PrNb3O9 (P21/c): calculated and measured properties

### Volume
| source | value | notes |
|---|---|---|
| expt. | 12.84 Å³/atom | 293 K, diffraction |
| r2SCAN | 13.02 Å³/atom | calculated |